Formula	Symmetry	Case	Theory	Remark	Result	experiment
HgZn3SeTeS2	No. 25	-	PET-OMat-S (machine-learned potential)	-	V/N 24.7 A^3/atom	-
PtAu2Cu	No. 65	-	HISS	-	lowest optical phonon frequency at Γ (imaginary shown as negative) 48.05 cm⁻¹	-
Mg4Sc4ZnCu	Cmmm	-	DFT-LDA	doubtful: it relaxed to a cell whose proportions differ from the given one's by over 8%	V/N 19.6 A^3/atom	-
AsGaO2S	No. 99	-	DFT-LDA	-	conduction-band effective mass 0.26 m0	-
BSiGeP	No. 9	-	HSE	-	V/N 15.9 A^3/atom	-
Cu2Ni	No. 63	-	r²SCAN	-	density of states N(E) averaged over approximately E_F ± 0.2 eV 0.444 states/eV per atom; directionally averaged bare plasma frequency 5.125 eV; orientation-averaged ρλ product 10.64 10⁻¹⁶ Ω m²	-
Ti6HfNb2In3	No. 65	-	rev-vdW-DF2	-	density of states N(E) averaged over approximately E_F ± 0.4 eV 1.201 states/eV per atom	-
ZrTe	P-6m2	-1.5% uniaxial strain along [11-20]	r²SCAN	-	calculated E_gap 0.00 eV	-
Sc3ZrCu2	No. 123	-	GGA-PBEsol	-	elastic constant C33 129.2 GPa; elastic constant C44 55.87 GPa; Poisson's ratio ν_H in the Hill approximation 0.285; v_L (polycrystal) 5.274 km/s; aggregate shear-wave velocity V_S 2.890 km/s; Debye characteristic temperature from elastic data 362.4 K	-
Hf2MoCu	No. 123	constrained to the Hf2MoPt lattice	r²SCAN	-	calculated E_gap 0.00 eV	-
In2AlBP4	No. 38	-	GGA-PBEsol	-	V/N 20.2 A^3/atom	-
Ti2NbCoIr2Al6	Amm2	-	DFT-LDA	doubtful: it includes the strain energy of another functional's geometry	mixing enthalpy with respect to Cmmm Ti3CoIr2Al6 and Cmmm Nb3CoIr2Al6 -12.81 meV/atom	-
YNbGe	No. 129	-	HSE	-	calculated E_gap 0.00 eV	-
In4AlGaP4Sb2	No. 1	-	r²SCAN	-	ΔH_f -0.34 eV atom⁻¹	-
PNO2F6	No. 65	at 1 GPa	HISS	-	calculated E_gap 6.58 eV	-
Ti3Ru	P4/mmm	-	GGA-PBEsol	-	in-plane ρλ product 6.939 10⁻¹⁶ Ω m²; c-axis resistivity scaling figure of merit (ρ_0λ) 11.18 10⁻¹⁶ Ω m²; energy relative to the Immm phase 43.21 meV/atom	-
MgHg3SSe2Te	No. 8	biaxially strained by +1.2% in the (100) plane	SevenNet-l3i5+D3(BJ) (machine-learned potential)	without LO-TO splitting	highest optical phonon frequency at Γ 308 cm⁻¹	-
Nowotny–Juza lithium zinc nitride	-	uniaxially strained by +1% along [111]	GGA-PBEsol	without LO-TO splitting	highest optical phonon frequency at Γ 483 cm⁻¹	-
AgCoPd2As2	No. 115	constrained to the RhCoPd2As2 lattice	GGA-PBEsol	-	magnetization M 0.13 μB per atom	-
ZnTe	F-43m	-	GGA-PBEsol	-	V/N 27.9 A^3/atom	volume = 28.22 Å³/atom (diffraction)
MoAuZn	No. 99	-	GGA-PBEsol	-	in-plane ρλ product 8.194 10⁻¹⁶ Ω m²; c-axis resistivity scaling figure of merit (ρ_0λ) 13.16 10⁻¹⁶ Ω m²; Poisson's ratio ν_H in the Hill approximation 0.352; v_L (polycrystal) 4.462 km/s; aggregate shear-wave velocity V_S 2.135 km/s; Debye characteristic temperature from elastic data 288.6 K	-
Na2BaSrSb2	No. 115	constrained to the Na2BaSrAs2 lattice	r²SCAN	-	lowest optical phonon frequency at Γ (imaginary shown as negative) 57.33 cm⁻¹	-
BaPtSn3	No. 107	-	PET-OMat-S (machine-learned potential)	-	lowest optical phonon frequency at Γ (imaginary shown as negative) 57.00 cm⁻¹	-
MgHg4SSe4	R3m	-	DFT-LDA	-	ΔH_f -0.40 eV atom⁻¹	-
Y2Mn4SnSi3	No. 38	-	GGA-PBEsol	-	lowest optical phonon frequency at Γ (imaginary shown as negative) 91.27 cm⁻¹	-
Ag2CuSbS4	No. 121	-	r²SCAN	-	ΔH_f -0.22 eV atom⁻¹	-
MgAg2SiS4	No. 121	at 2 GPa	DFT-LDA	-	lowest optical phonon frequency at Γ (imaginary shown as negative) 46.75 cm⁻¹; relative permittivity ε_r (electronic contribution, averaged over directions) 6.358; static refractive index n(0) averaged over directions 2.522; n_e − n_o 0.141	-
BaMn2Sb2O	P4/mmm	on the lattice of BaMn2As2O	PBEsol+DMFT	-	calculated E_gap 0.00 eV	-
RaSrSe2	No. 166	-	SOGGA	-	V/N 33.6 A^3/atom	-
RhPd5	No. 123	-	HSE	without LO-TO splitting	highest optical phonon frequency at Γ 236 cm⁻¹	-
ScZrRhCu	F-43m	-	vdW-DF3-opt2	-	ΔH_f -0.57 eV atom⁻¹	-
HgCdC4N4S4	No. 82	uniaxially strained by -3% along [100]	SCAN0	-	calculated E_gap 4.49 eV	unstrained HgCdC4N4S4 (I-4): band gap = 3.27 eV